First-principles data

HSE06+D3(BJ) run on Ga3NP2 in No. 156, As dopant on a N site (As_N), 1 out of 4 finished: calculated energy gap between occupied and unoccupied states = 0.151 eV
DFT (LDA) run on Pb8SSe3Te4 in No. 12, neutral Te vacancy defect (Vac_Te) (site 1 of 2), periodic cell with 32 atoms finished: calculated energy gap between occupied and unoccupied states = 0.000 eV
DFT-PBEsol run on SiGe in No. 40, neutral Ge vacancy defect (Vac_Ge) (next to 3 Ge and 1 Si), periodic cell with 32 atoms finished: calculated energy gap between occupied and unoccupied states = 0.000 eV
DFT (LDA) run on SnSi7 in No. 215, P dopant on a Si site (P_Si) (next to 4 Si), 1 out of 28 finished: calculated energy gap between occupied and unoccupied states = 0.000 eV
DFT-HSE06 run on InGaAlN3 in No. 156, C dopant on a N site (C_N) (next to 1 Al and 3 Ga), 5.56% C substitution finished: calculated energy gap between occupied and unoccupied states = 0.000 eV
HSE03 run on Li2CuMoWO8 in No. 1, neutral Li vacancy defect (Vac_Li) (site 2 of 2), periodic cell with 26 atoms finished: calculated energy gap between occupied and unoccupied states = 1.007 eV, total magnetic moment per cell = 3 μB, maximum spin magnetic moment on a single atom = 1.003 μB
DFT-PBE run on Ge2Sb2Te5 in Cm, neutral Sb-on-Te antisite (site 2 of 5), 36-atom cell (remark: doubtful: the moment doesn't fit the electron count, so bands are partly filled on this k-mesh) finished: calculated energy gap between occupied and unoccupied states = 0.000 eV
DFT-HSE06 run on Na4MnFeCl8 in No. 10 finished: calculated energy gap between occupied and unoccupied states = 4.048 eV, maximum spin magnetic moment on a single atom = 4.571 μB
r²SCAN0 run on LaGaO3 in No. 74, Ti dopant on a La site (Ti_La), 1 out of 6 finished: calculated energy gap between occupied and unoccupied states = 4.317 eV, total magnetic moment per cell = 1 μB, maximum spin magnetic moment on a single atom = 0.733 μB
DFT-PBEsol run on GaAlAs2 in No. 10 finished: calculated energy gap between occupied and unoccupied states = 0.062 eV
DFT-PBEsol run on Ga6PAs5 in No. 156, neutral As vacancy defect (Vac_As) (site 5 of 5), periodic cell with 36 atoms finished: calculated energy gap between occupied and unoccupied states = 0.000 eV
DFT (LDA) run on InB2N3 in P3m1, Zn substituting for In (site 2 of 2), 1 in 8 finished: calculated energy gap between occupied and unoccupied states = 0.000 eV
DFT-PBE run on InAlP2 in No. 119, Fe dopant on an Al site (Fe_Al), 1 out of 8 (remark: doubtful: the moment doesn't fit the electron count, so bands are partly filled on this k-mesh) finished: calculated energy gap between occupied and unoccupied states = 0.000 eV
DFT-PBE run on Sn2GeSeTe2 in No. 156, neutral Sn vacancy defect (Vac_Sn) (next to 6 Te), periodic cell with 24 atoms finished: calculated energy gap between occupied and unoccupied states = 0.000 eV
PBE+D4 run on Cd3Hg2Se2Te3 in Cm finished: calculated energy gap between occupied and unoccupied states = 0.000 eV
DFT-PBE run on ZnGeP2 in No. 115 finished: calculated energy gap between occupied and unoccupied states = 0.183 eV
DFT-r2SCAN run on GaAl2PAs2 in P3m1, neutral Ga vacancy, 24-atom cell finished: calculated energy gap between occupied and unoccupied states = 0.000 eV
PBE+D3(BJ) run on InGa3Se3S in No. 156, Ge dopant on a Ga site (Ge_Ga) (next to 1 In and 3 Se), 1 out of 12 (remark: doubtful: the moment doesn't fit the electron count, so bands are partly filled on this k-mesh) finished: calculated energy gap between occupied and unoccupied states = 0.000 eV
PBE+D3(BJ) run on WMoS4 in No. 187, In dopant on a W site (In_W), 1 out of 4 finished: calculated energy gap between occupied and unoccupied states = 0.000 eV, calculated widest gap in the density of states around EF = 0.216 eV [measured: undoped WMoS4 (alloy, P63/mmc): band gap = 1.4 eV (photoluminescence at ambient conditions)]
DFT-PBE run on In2AlNP2 in No. 156, neutral antisite N on the P sublattice (N_P) (next to 1 Al and 3 In), periodic cell with 24 atoms finished: calculated energy gap between occupied and unoccupied states = 0.000 eV
DFT-PBEsol run on SnSi2Ge3 in No. 8 finished: calculated energy gap between occupied and unoccupied states = 0.104 eV
DFT-PBE run on InGaAl2Sb4 in No. 1, Sn dopant on an Al site (Sn_Al) (site 2 of 2), 1 out of 8 finished: calculated energy gap between occupied and unoccupied states = 0.000 eV
TPSS run on Y2ScAlN4 in No. 166 finished: calculated energy gap between occupied and unoccupied states = 0.199 eV
DFT-PBE run on WMoSi4 in No. 3, neutral antisite W on the Mo sublattice (W_Mo) (site 2 of 3), periodic cell with 36 atoms finished: calculated energy gap between occupied and unoccupied states = 0.000 eV